DFT results

We ran r2SCAN meta-GGA on ThPa2Hf2P5 in R3m, no. 160 and found that its density is 9.61 g/cm³, its energy above competing phases is 34 meV/atom, its cohesive energy is 6.31 eV/atom and its states at Fermi level is 0.78 per eV per atom.
When SrAgSb in P63/mmc, no. 194 is calculated with DFT (PBE), the formation energy is -0.76 eV per atom.
When Ge2HS4Cl in P1, no. 1 is calculated with r2SCAN+D4, the magnetic moment is 0.00 μB per atom.
When NbB in P63/mmc is calculated with r2SCAN meta-GGA, the magnetic moment is 0.00 μB per atom.
When RbLuTe2 in P-3m1, no. 164 is calculated with r2SCAN+rVV10, the volume is 35.8 Å³ per atom.
We ran r2SCAN meta-GGA on Li5Mg3MoO8F in P31m, no. 157 and found that its shear modulus is 73 GPa and its Young's modulus is 180 GPa.
When carbon in R-3m, no. 166 is calculated with r2SCAN+rVV10, the magnetic moment is 0.00 μB per atom.
We ran r2SCAN+U on CoV2O5F2 in C2/c, no. 15 and found that its lesser of the donor's d share of the valence edge and the acceptor's d share of the conduction edge is 80 %.
When BaCdSb2 in Imm2, no. 44 is calculated with r2SCAN+rVV10, the computed band gap is 0.12 eV.
We ran r2SCAN+U on LiFeSe4O10 in Pnc2 and found that its magnetic moment is 0.00 μB per atom.
We ran r2SCAN meta-GGA on SrIrGe2As in I4mm, no. 107 and found that its formation energy is -0.66 eV per atom.
When LaAuOSe in Cmme, no. 67 is calculated with HSE06 hybrid DFT, the computed least direct gap is 1.86 eV.
We ran r2SCAN meta-GGA on GdOsSi3 in I4mm, no. 107 and found that its magnetic moment is 0.00 μB per atom.
We ran DFT (PBE) on CsMnCrF6 in Imma, no. 74 and found that its computed band gap is 1.01 eV.
When Mn3IrC in Pm-3m is calculated with r2SCAN meta-GGA, the density is 10.22 g/cm³, the cohesive energy is 5.04 eV/atom and the states at Fermi level is 0.479 per eV per atom.
When Sr2PbO4 in Pbam is calculated with DD-r2SCANH with spin-orbit coupling, the computed band gap is 3.45 eV. Experiment gives Sr2PbO4 (Pbam) a band gap of 1.75 eV (orthorhombic Pbam, powder, 300 K, UV-Vis diffuse reflectance).
When Tl2NiPdCl6 in Fm-3m is calculated with r2SCAN+rVV10, the formation energy is -1.03 eV per atom.
We ran HSE06 hybrid DFT on BiSnBr2 in P21/m, no. 11 and found that its computed band gap is 0.67 eV.
When Li4Sn in R-3m, no. 166 is calculated with DFT (PBEsol), the volume is 17.5 Å³ per atom.
When (C2H8N)2(Br2)Br2 in Pbam, no. 55 is calculated with revPBE+D3, the volume is 13.2 Å³ per atom.
We ran r2SCAN+rVV10 on Mn3Br8 in R-3m, no. 166 and found that its computed band gap is 0.00 eV.
When YbP2O4Cl in Imma, no. 74 is calculated with the Hubbard-I limit (on PBEsol, with multiplets scaled to measurement), the valence of the lanthanide in the Hubbard-I limit is 3 and the charge-transfer energy from the filled bands to the 4f shell is 3.1 eV.
We ran HSE06 hybrid DFT on NaGeCl3 in P63, no. 173 and found that its computed least direct gap is 4.42 eV.
We ran r2SCANh on dicalcium plumbide in Fm-3m, no. 225 and found that its band gap by r2SCANh is 1.26 eV. When Ca2Pb (Pnma) is measured, the band gap is 0.46 eV (temperature dependence of resistivity).